Computed values

| crystal | symmetry | system | theory | remark | result | measured |
|---|---|---|---|---|---|---|
| triclinic C10H7F2N3O | No. 2 | under 1.5 GPa pressure | r2SCAN+D3(BJ) | - | calculated smallest direct gap 3.295 eV | - |
| Gd2C | R-3m | - | r2SCAN | - | K0 50 GPa | - |
| fluorite calcium difluoride | - | -0.5% strain applied along the [111] axis | HSE06 | - | cell volume per atom 14 Å³/atom | unstrained CaF2 (Fm-3m): volume 13.59 Å³/atom (diffraction) |
| monoclinic LiAlSiGeO6 | No. 3 | (010) plane strained biaxially by -0.5% | PBEsol | - | calculated smallest direct gap 4.468 eV | - |
| hexagonal Ag-In-Sn compound Ag9InSn2 | No. 187 | ε_biax = +3% in the (0001) plane, all other strains zero | rev-vdW-DF2 | - | DOS near EF (about ±0.4 eV) 0.323 states/eV per atom | - |
| trigonal Ca2HgO3 (calcium mercury oxide) | No. 164 | - | PBEsol | doubtful | mh* (harmonic average over directions) 0.761 mₑ | - |
| orthorhombic Rb2MgIBr3 | No. 71 | under 1.5 GPa pressure | HSE06 | - | strong-absorption onset (α = 10 μm⁻¹) 5.946 eV; reflectivity at 589 nm 7.618 %; refractive index at a wavelength of 589 nm 1.762; imaginary refractive index (589 nm) 0.000; refractive index at a wavelength of 193 nm 2.326; imaginary refractive index (193 nm) 0.267 | - |
| orthorhombic Zn-Ni compound ZnNi5 | No. 65 | - | r2SCAN | - | cell volume per atom 11 Å³/atom | - |
| Sb5Ga3N4As4 | R3m | on the lattice of In5Ga3N4As4 | r2SCAN | - | DOS near EF (about ±0.4 eV) 0.247 states/eV per atom | - |
| tetragonal Au-Sn-Bi compound AuSnBi | No. 107 | - | r2SCAN+rVV10 | doubtful: the k-mesh, or the interpolation on it, may be too coarse | lattice constant a 3.423 angstrom; lattice constant c 12.69 angstrom; average distance from the Au site to its 12 nearest neighbors 3.163 angstrom | - |
| monoclinic As2SO2 | No. 5 | - | HSE12 | - | calculated band-gap energy 4.0 eV | - |
| orthorhombic Zr-Mo compound ZrMo5 | No. 65 | - | WC | - | calculated band-gap energy 0.0 eV | - |